* Rb$_3$Au$_3$Sb$_2$ (rubidium gold antimonide) in R$\bar{3}$m, rhombohedral: GW (G0W0 from PBE) calculated VBM–CBM gap 1.50 eV
* ZrSnS4 in C2/m, sheet, 1 layer: rev-vdW-DF2 avg. NN distance r$_{NN}$ 2.566 Å, distance between the outermost atomic planes 2.948 Å, length of lattice vector a 3.660 Å, b 6.421 Å
* carborundum in Cm, monoclinic, (010) surface plane, 8.4 Å thin film: DFT (PBE) average DOS within approximately ±0.2 eV of the Fermi level 0.220 states/eV per atom
* t-hafnium dioxide, neutral hafnium monovacancy, supercell of 24 atoms: DFT (PBE) total spin magnetic moment of the cell 4 μB, highest spin moment of any atom 0.631 μB
* GeSi$_2$N$_4$ in Imma, orthorhombic: PBE0@PBE calculated width of the largest electronic gap close to E$_F$ 3.845 eV, calculated HOMO-LUMO energy gap ΔE$_{HL}$ 3.845 eV
* ordered W$_{0.5}$Mo$_{0.5}$SSe in Pm, monoclinic: vdW-DF-cx calculated VBM–CBM gap 0.76 eV; vs experimental value: W0.5Mo0.5SSe (alloy, P63/mmc): optical gap 1.74 eV (nanostructure, UV-Vis absorbance)
* Na$_3$AlGeSe in Ima2, orthorhombic, (010) surface plane, 6.9 Å thin film: RPBE+D3 (remark: doubtful: it includes the strain energy of another functional's geometry) surface energy per unit area 0.40 J m-2
* SrPbTiSnO$_6$ in F$\bar{4}$3m, cubic: PBE+U V/N 13.2 A^3/atom
* AlBNP in P$\bar{6}$m2, hexagonal: PBE+D3(BJ) length of lattice vector a 3.163 Å, lattice constant c 6.492 Å
* niobia in Pbam, orthorhombic: DFT (PBE) ΔH$_f$ -2.63 eV/atom; vs experimental value: Nb2O5 (Ta2O5 type): formation enthalpy -1904 kJ/mol (298 K)
* anti-Ruddlesden–Popper Ca4As2O in I4/mmm, (100) surface, 4.5 Å film: WC (remark: doubtful: it includes the strain energy of another functional's geometry) surface energy per unit area 0.83 J m-2
* zinc-blende gallium monophosphide in F$\bar{4}$3m, cubic, (110) surface plane, 9.7 Å thin film: PBE+D3 (remark: doubtful: it includes the strain energy of another functional's geometry) surface energy per unit area 0.95 J m-2; vs experimental value: surface energy 0.94 J/m² ((110) face, fracture energy, fracture experiments)
* Na$_6$PBi in P$\bar{6}$m2, hexagonal, neutral sodium monovacancy (3-fold site), vs. pure elements, 24 atoms/cell: PBE+D3(BJ) (remark: doubtful: it includes the strain energy of another functional's geometry) E$_f$ 1.29 eV
* In2Ga2SbP3 in Cmm2: DFT (r2SCAN) B$_0$ 67 GPa
* CsKSe in F-43m, (110) surface, 8.5 Å film: WC IP 3.23 eV
* RhCo$_2$ intermetallic, (001)-oriented slab, roughly 12 Å in thickness, a {110} face of the cubic parent, outermost cobalt substituted with platinum: DFT (PBEsol) average DOS within approximately ±0.2 eV of the Fermi level 1.466 states/eV per atom, electron spin polarization in an energy window around E$_F$ -13.57 %, highest spin moment of any atom 1.750 μB
* tetragonal SrHfO3 in I4/mcm, (100) surface, 11.4 Å film: DFT (PBEsol) IP 6.06 eV
* LaY2ScO6 in R3: DFT (PBEsol) electron band mass 0.79 m_0
* ordered Hf$_{0.5}$Zr$_{0.5}$S$_{0.5}$Se$_{1.5}$ in C2/m, monoclinic: r2SCAN+D3(BJ) (remark: doubtful) electron band mass 0.50 m_0
* IrCoAl2 in Fm-3m: DFT (PBE) calculated VBM–CBM gap 0.00 eV
* ordered Mg$_{0.5}$Cd$_{0.5}$Te in R3m, rhombohedral, vanadium incorporated on the cadmium sublattice, 1-in-7 replacement: DFT (PBE) length of lattice vector a 4.613 Å, lattice constant c 22.79 Å, average of the 4 shortest interatomic distances from the doping site 2.740 Å, relative change in volume per atom -1.044 %
* elemental silicon-III, (001) surface plane, H-terminated 13.3 Å slab: PBE+rVV10L CBM depth below vacuum 4.15 eV
* Hf$_6$CN$_5$ in C2/m, monoclinic: AM05 (remark: doubtful: it includes the strain energy of another functional's geometry) ΔH$_f$ -1.89 eV/atom
* W$_3$Mo$_2$C$_2$P$_3$ in P3m1, trigonal, tantalum incorporated on the molybdenum sublattice (site 2 of 2), x_Ta = 25%: PBEsol+SOC average DOS within approximately ±0.4 eV of the Fermi level 0.349 states/eV per atom